DFT results

[BEEF-vdW] LiGeSe2 (space group P-1), bismuth incorporated on the germanium sublattice (BiGe) (site 3 of 3), site fraction 1/6: computed largest E_g near the Fermi energy = 0.434 eV, computed occupied-unoccupied gap = 0.000 eV [experiment: undoped LiGeSe2 (P-1): band gap = 2.08 eV (UV-visible-NIR diffuse reflectance)]
[HSE06] MgLa2MnO6 (space group R-3), Cu substituting for Mg, 1 in 4 (remark: doubtful): computed largest E_g near the Fermi energy = 2.243 eV
[PBEsol] LaY2AlO6 (space group Pmn21), Sc substituting for La, 1 in 4: computed largest E_g near the Fermi energy = 3.501 eV, computed occupied-unoccupied gap = 3.501 eV
[r2SCANh] chalcopyrite CuGaS2 (space group I-42d), lithium incorporated on the copper sublattice (LiCu), site fraction 1/10: computed largest E_g near the Fermi energy = 2.149 eV, computed occupied-unoccupied gap = 2.149 eV [experiment: undoped CuGaS2 (chalcopyrite, I-42d): band gap = 2.43 eV]
[HSE06] Cd2Zn6S5Se3 (space group P3m1), neutral native zinc interstitial (Zn_{i}), 48-atom simulation cell (remark: doubtful: the cells may differ in a second way, such as a distortion that only some of them made, so their differences needn't come from the stated change): computed largest E_g near the Fermi energy = 1.562 eV, computed occupied-unoccupied gap = 0.147 eV
[rev-vdW-DF2] GeSi13 (space group Cm): computed largest E_g near the Fermi energy = 0.724 eV, computed occupied-unoccupied gap = 0.724 eV
[r²SCAN] Ga2SeS (space group R-3m): computed largest E_g near the Fermi energy = 1.488 eV, computed occupied-unoccupied gap = 1.488 eV
[HSE06] scheelite-type ZrGeO4, manganese incorporated on the germanium sublattice (MnGe), site fraction 1/4: computed largest E_g near the Fermi energy = 3.116 eV, computed occupied-unoccupied gap = 3.116 eV, M_tot per cell = 3 μB, maximum spin magnetic moment on a single atom = 2.646 μB